Calculated properties

Within LAK, Al2InLuAs4 (P4/mmm, #123) (constrained to the ScInAl2As4 lattice) is found to have a N(E) within ~0.2 eV of E_F of 0.264 states/eV per atom.
InCu2La (Fm-3m, #225) (-4.5% axial strain in the [111] direction) was studied in WC, where its N(E) within ~0.2 eV of E_F equals 0.366 states/eV per atom, its average Fermi velocity equals 5.151 10⁵ m/s, its energy difference ΔE with respect to the unstrained lattice equals 15.62 meV/atom and its uniaxial normal stress (compression negative) equals -6.188 GPa.
Within DFT (r2SCAN), rock-salt LuS is found to have a N(E) within ~0.2 eV of E_F of 0.399 states/eV per atom and an average Fermi velocity of 9.693 10⁵ m/s.
Within WC, SnGaAg2Cu4 (Amm2, #38) ((010) plane strained biaxially by +1%) is found to have a N(E) within ~0.2 eV of E_F of 0.265 states/eV per atom.
Within DFT-PBE, Hf3W3Ga2 (R32) (+1.5% biaxial strain in the (0001) plane, other dimensions held) is found to have a N(E) within ~0.2 eV of E_F of 1.016 states/eV per atom, an energy difference ΔE with respect to the unstrained lattice of 8.527 meV/atom and an avg. in-plane stress (+ = tension) of 5.091 GPa.
Within DFT-PBEsol, Ru3MoZr2Si3 (Amm2, #38) (+2% axial strain in the [100] direction) is found to have a N(E) within ~0.2 eV of E_F of 0.582 states/eV per atom, an energy difference ΔE with respect to the unstrained lattice of 2.534 meV/atom and a uniaxial normal stress (compression negative) of 2.659 GPa.
GaBSb2 (R3m) was studied in TPSS, where its N(E) within ~0.2 eV of E_F equals 0.053 states/eV per atom.
AlMn2W (Fm-3m, #225) was studied in DFT-PBE, where its N(E) within ~0.2 eV of E_F equals 0.743 states/eV per atom, its average Fermi velocity equals 2.315 10⁵ m/s, its spin polarisation near the Fermi level equals -77.86 %, its maximum site-projected spin moment equals 0.619 μ_B, its orientationally averaged unscreened plasma frequency equals 3.083 eV and its orientationally averaged ρλ figure of merit equals 13.30 10⁻¹⁶ Ω m².
Within DFT-PBEsol, CdLiH2 (P4/mmm, #123) (P = 2.5 GPa) is found to have a N(E) within ~0.2 eV of E_F of 0.165 states/eV per atom and an average Fermi velocity of 9.409 10⁵ m/s.
fcc Ir was studied in r2SCAN+rVV10, where its N(E) within ~0.2 eV of E_F equals 0.895 states/eV per atom and its average Fermi velocity equals 8.038 10⁵ m/s.
Within LAK, VTaN2 (P3m1, #156) is found to have a N(E) within ~0.2 eV of E_F of 0.286 states/eV per atom and an average Fermi velocity of 3.148 10⁵ m/s.
NiCoW2 (Pmmm, #47) was studied in DFT (r2SCAN), where its N(E) within ~0.2 eV of E_F equals 0.640 states/eV per atom and its average Fermi velocity equals 3.891 10⁵ m/s.
Within revPBE, Si4GeC3 (Cm, #8) is found to have a N(E) within ~0.2 eV of E_F of 0.133 states/eV per atom.
L10 AlMn was studied in DFT (r2SCAN), where its N(E) within ~0.2 eV of E_F equals 0.513 states/eV per atom, its average Fermi velocity equals 4.896 10⁵ m/s, its spin polarisation near the Fermi level equals -47.54 % and its maximum site-projected spin moment equals 2.739 μ_B. Experimentally, AlMn (τ, P4/mmm) has an ordered moment of 1.94 μB (for Mn).
Within DFT-PBEsol, WC-type NbN is found to have a N(E) within ~0.2 eV of E_F of 0.120 states/eV per atom and a ΔE relative to the B1 phase of -179.4 meV/atom.
Ba2RuSnO6 (Fm-3m) was studied in DFT-PBE, where its N(E) within ~0.2 eV of E_F equals 0.486 states/eV per atom, its spin polarisation near the Fermi level equals -86.56 % and its maximum site-projected spin moment equals 1.482 μ_B.
Sn5Ge (F222) (-1% biaxial strain in the (001) plane) was studied in DFT-PBEsol, where its N(E) within ~0.2 eV of E_F equals 0.440 states/eV per atom, its energy difference ΔE with respect to the unstrained lattice equals 1.856 meV/atom and its avg. in-plane stress (+ = tension) equals -1.089 GPa.
CaBa3As2O (P4/mmm, #123) (constrained to the Ba3CaP2O lattice) was studied in DFT (r2SCAN), where its N(E) within ~0.2 eV of E_F equals 0.133 states/eV per atom.
Within DFT (r2SCAN), Na2Ag2PF (P4mm, #99) (P = 10 GPa) is found to have a N(E) within ~0.2 eV of E_F of 0.228 states/eV per atom.
Within DFT (r2SCAN), FeTiSr2O6 (Fm-3m, #225) (remark: doubtful: the run may have ended in a false, metastable or unconverged electronic or spin state) is found to have a N(E) within ~0.2 eV of E_F of 0.403 states/eV per atom, a spin polarisation near the Fermi level of -44.41 % and a maximum site-projected spin moment of 2.209 μ_B.
CuAgSc2 (P4mm, #99) (constrained to the Ti2AgCu lattice) was studied in AM05, where its N(E) within ~0.2 eV of E_F equals 0.950 states/eV per atom and its average Fermi velocity equals 1.714 10⁵ m/s.
NbBGe2 (R3m) was studied in DFT-PBE, where its N(E) within ~0.2 eV of E_F equals 0.326 states/eV per atom and its average Fermi velocity equals 6.591 10⁵ m/s.
InB3N4 (P-6m2, #187) was studied in r2SCAN+rVV10 (remark: doubtful), where its N(E) within ~0.2 eV of E_F equals 0.107 states/eV per atom.
Within DFT-PBE, Pd (Fm-3m) is found to have a N(E) within ~0.2 eV of E_F of 2.259 states/eV per atom, an average Fermi velocity of 2.734 10⁵ m/s, a Voigt–Reuss–Hill shear modulus of 44.20 GPa, a Young's modulus (Voigt–Reuss–Hill average) of 122.1 GPa, an elastic stiffness c11 of 203.9 GPa and an elastic stiffness c12 of 154.4 GPa. Measurements on it find a shear modulus of 48 GPa (polycrystal, 298 K), a Young's modulus of 112 GPa (fcc, 298 K), a C11 of 227.1 GPa (single crystal, 300 K) and a C12 of 176 GPa (fcc, 298 K).